As measured, As2O5 (amorphous) has a density of 4.32 g/cm³ (298 K). We ran HSE06 on As2O5 (P21/c) and found that its calculated minimum direct band gap is 3.31 eV, its crystallographic density D_x is 4.76 g/cm³ and its E_compound − E_competing phases is 64 meV per atom.
We ran HSE06 on the indium sulfide In4S3 (Pnnm) and found that its calculated minimum direct band gap is 1.26 eV, its crystallographic density D_x is 4.99 g/cm³ and its E_compound − E_competing phases is 36 meV per atom.
When HgMg2Po3 (Fdd2) is calculated with HSE06, the calculated minimum direct band gap is 0.72 eV.
We ran HSE06 on Tl2In2Ga2Te9 (P-4) and found that its calculated minimum direct band gap is 1.57 eV.
When the thallium tantalum telluride Tl3TaTe4 (I-43m) is calculated with HSE06, the calculated minimum direct band gap is 2.00 eV and the calculated SOC-corrected band gap is 1.62 eV.
We ran HSE06 on the barium cerium nitride BaCeN2 (R-3m) and found that its calculated minimum direct band gap is 1.23 eV.
When alpha-PbO2 is calculated with HSE06, the calculated minimum direct band gap is 0.20 eV.
We ran HSE06 on monoclinic AlNbO4 (C2/m) and found that its calculated minimum direct band gap is 5.37 eV.
We ran HSE06 on CsRb3(SeH)2I2 (R3m) and found that its calculated minimum direct band gap is 4.17 eV and its calculated SOC-corrected band gap is 4.00 eV.
In experiments on MgSe (zincblende, F-43m), the band gap is 4.0 eV. When rock-salt MgSe (Fm-3m) is calculated with r²SCAN, the calculated minimum direct band gap is 3.43 eV.
As measured, Bi2O3 (α (bismite), P21/c) has a density of 9.371 g/cm³ (298 K, X-ray density). As measured, Bi2O3 (β, tetragonal, P-421c) has a band gap of 2.58 eV. We ran HSE06 on Bi2O3 (Cmc21) and found that its calculated minimum direct band gap is 2.99 eV and its crystallographic density D_x is 7.72 g/cm³.
We ran HSE06 on SnICl (Pmn21) and found that its calculated minimum direct band gap is 2.93 eV and its calculated SOC-corrected band gap is 2.60 eV.
When the cesium tin telluride Cs2SnTe3 (C2/m) is calculated with HSE06, the calculated minimum direct band gap is 1.65 eV.
Experimentally, SiS2 (orthorhombic, Ibam) has a density of 2.02 g/cm³. We ran HSE06 on SiS2 (I4_1/a) and found that its calculated minimum direct band gap is 4.38 eV, its crystallographic density D_x is 1.69 g/cm³ and its E_compound − E_competing phases is -440 meV per atom.
When CuAu-ordered AlGaN2 (P-4m2) is calculated with HSE06, the calculated minimum direct band gap is 4.17 eV.
In experiments on VYO4 (I41/amd), the band gap is 3.7 eV (phosphor host, Eu activated) and the optical gap is 3.7 eV (powder, 295 K, inflection point of the photoluminescence excitation edge). We ran HSE06 on wakefieldite (VYO4) and found that its calculated minimum direct band gap is 4.49 eV and its calculated SOC-corrected band gap is 4.49 eV.
We ran HSE06 on the strontium calcium hafnium oxide Sr3Ca2Hf4O13 (Cmc2_1) and found that its calculated minimum direct band gap is 5.98 eV, its crystallographic density D_x is 6.97 g/cm³ and its E_compound − E_competing phases is 10 meV per atom.
We ran HSE06+D3 on MgAs2Br2 (R-3m) and found that its calculated minimum direct band gap is 1.94 eV, its crystallographic density D_x is 4.47 g/cm³ and its E_compound − E_competing phases is 61 meV per atom.
As measured, GaP (F-43m) has a smallest direct gap of 2.8 eV (zincblende, Γ15v to Γ1c) and a band gap of 2.24 eV (p-type). When zinc-blende GaP (F-43m) is calculated with HSE06, the calculated minimum direct band gap is 2.79 eV and the calculated SOC-corrected band gap is 2.23 eV.
When MgSi8C8 (R-3m) is calculated with HSE06, the calculated minimum direct band gap is 3.69 eV.
We ran HSEsol on Tl2Si2O5 (Pbcn) and found that its calculated minimum direct band gap is 3.09 eV, its crystallographic density D_x is 5.86 g/cm³ and its E_compound − E_competing phases is 28 meV per atom.
When the potassium selenide K2Se2 (P-62m) is calculated with HSE06, the calculated minimum direct band gap is 2.23 eV and the calculated SOC-corrected band gap is 1.55 eV.
When PbSrSeS (P4/mmm) is calculated with HSE06, the calculated minimum direct band gap is 1.22 eV.
In the lab, GeSe2 (P21/c) shows a band gap of 2.5 eV (crystalline). In the lab, GeSe2 (amorphous) shows a density of 4.22 g/cm³. We ran HSE06+D3 on GeSe2 (Ibam) and found that its calculated minimum direct band gap is 1.98 eV, its crystallographic density D_x is 4.67 g/cm³ and its E_compound − E_competing phases is 46 meV per atom.